At the r²SCAN+SOC level, ScNbSi2 (#26) (remark: doubtful: it includes the strain energy of another functional's geometry) shows a heat of formation of -0.77 eV atom⁻¹.

At the PBEsol level, Ta2NbN3 (#187) (remark: doubtful: it includes the strain energy of another functional's geometry) shows a heat of formation of -1.57 eV atom⁻¹.

At the PBE level, Ni2AuIn3 (#65) (+1% uniaxial strain along [010]) shows a volume of 19.5 Å³/atom.

According to LDA, Co2B (dicobalt boride) (#140) (remark: doubtful) has a magnetization M of 0.47 μB/atom. In experiments on it, the saturation moment per atom is 0.507 μB (Al2Cu type, bulk magnetic measurements).

According to HSE06, NiPS3 (C2/m) (-1% biaxial strain in the (001) plane) has a theoretical lowest direct band-gap energy E_dir of 2.953 eV and a largest local magnetic moment (spin contribution) of 1.452 Bohr magnetons. In experiments on unstrained NiPS3 (C2/m), the ordered moment is 1.05 μB (for Ni, by neutron diffraction). In experiments on unstrained NiPS3 (monoclinic, C2/m), the band gap is 1.6 eV (approximate).

According to r2SCAN, NbWMo2S8 (#25) (-3% uniaxial strain along [100]) (remark: doubtful) has a DOS near EF (about ±0.4 eV) of 0.223 states/eV per atom.

According to LDA, antifluorite Mg2Ge (Fm-3m) has a Hill shear modulus of 45.26 GPa, a VRH-averaged elastic modulus E of 107.2 GPa, an elastic modulus C11 of 118.8 GPa, an elastic modulus C12 of 25.66 GPa and an elastic modulus C44 of 44.40 GPa. In the lab, it shows a shear modulus of 46.8 GPa (Voigt average from measured stiffnesses), a C11 of 118 GPa (single crystal, 298 K, adiabatic), a C12 of 23 GPa and a C44 of 46.5 GPa.

At the PBE level, TiTaNbN3 (#156) (at 20 GPa) shows a DOS near EF (about ±0.2 eV) of 0.386 states/eV per atom.

According to HSE06@PBE, WMoS2Se2 (#6) (-4.5% biaxial strain in the (001) plane, other dimensions held) has a theoretical electronic band gap of 1.20 eV. Measurements on WMoS2Se2 (alloy, P63/mmc) find an optical gap of 1.74 eV (nanostructure, UV-Vis absorbance).

According to PBE+U, YCrO3 (Pnma) (+3.6% shear strain between [100] and [001]) (remark: not the ground state) has a magnetization M of 0.60 μB/atom.

At the PBE level, LaLuAl2O6 (R32) shows an electron effective mass m* of 1.70 m_e.

According to PET-OMAD-S (machine-learned potential), Pb3Ag3AsP2 (#174) has a heat of formation of 0.08 eV atom⁻¹.